UCuPN [P4/nmm], pH: 7 | a Pourbaix diagram (r²SCAN, with tabulated energies of ions and oxides) | thermodynamic driving force for aqueous decomposition at pH 7 and a potential of 0 V: 1.26 eV/atom | proportion of atoms other than O and H forming aqueous or gaseous species at 0 V and pH 7: 50 % | volume ratio of oxygen-containing solid products to the parent phase at pH 7 and 0 V: 0.7